Formula; Space group; Case; experimental value; Method; Remark; Result
AlBi2ScO6; R3; +2% isotropic strain within the (0001) plane; -; HSE06; -; calculated Eg^dir 4.304 eV
stishovite (SiO2); -; applied [100]–[001] shear of +2.4%; unstrained SiO2 (phase not stated): electronic permittivity = 2.3 (square of refractive index); LDA; -; "lowest optical phonon frequency at Γ (imaginary shown as negative) 215.9 cm⁻¹; ε∞ (isotropic average) 3.422"
Hg5S4Se; R3m; -; -; PBE; -; volume 27.8 A^3/atom
LuLaO3; P3m1; uniaxial strain ∥ [0001]: -0.8%; -; PBE; doubtful; "mean NN distance 2.277 Å; shortest O–X distance (X in the first shell) 2.136 Å"
W4S7Se; Cm; -; -; PBE+D3(BJ); -; calculated Eg^dir 1.442 eV
ordered Sn0.625Si0.375; P-43m; -; -; PET-MAD-S 1.6 (machine-learned potential); -; volume 29.3 A^3/atom
niccolite (NiAs); -; -; -; PET-OMat-S (machine-learned potential); -; lowest optical phonon frequency at Γ (imaginary shown as negative) 123.6 cm⁻¹
PbSrZr2O6; P4/mmm; at 9 GPa; -; PBE; -; volume strain εV -5.084 %
PbCsIBr2; P4/mmm; -; -; PBEsol; -; volume 43.6 A^3/atom
AlN; Fm-3m; -; AlN (P63mc): Debye temperature = 1000 K (calorimetric, Debye fit to Cp over wide temperature range); MEAM (force field); -; elastic-constant Debye temperature TD 1180 K
Sr2Cl2BrI; R3m; -; -; PBEsol; -; volume 33.4 A^3/atom
Ag3Fe3Sb2; P4mm; -; -; PBEsol; -; "average DOS within approximately ±0.2 eV of the Fermi level 0.502 states/eV per atom; spin polarization near the Fermi level -13.46 %; maximum spin magnetic moment on a single atom 2.505 μB"
GaAlAsSb; R3m; -; -; PET-MAD-S 1.6 (machine-learned potential); -; "Voigt–Reuss–Hill shear modulus 33.88 GPa; E_Hill 85.33 GPa; stiffness matrix element C11 109.3 GPa; stiffness matrix element C12 36.89 GPa; stiffness matrix element C13 29.57 GPa; stiffness matrix element C33 121.4 GPa"
ordered PbTi0.5Zr0.5O3; P4/mcc; -; -; PBE; doubtful: it includes the strain energy of another functional's geometry; formation energy per atom -2.34 eV atom⁻¹
LiNaSe; P4/nmm; -; -; PET-MAD-S 1.6+D3(BJ) (machine-learned potential); -; volume 21.0 A^3/atom
TiSb; P63/mmc; initially wurtzite; formation enthalpy = -126.6 kJ/mol, or -0.6561 eV/atom (powder, 298 K, high-temperature direct synthesis calorimetry); PET-OMAD-S (machine-learned potential); -; formation energy per atom -0.11 eV atom⁻¹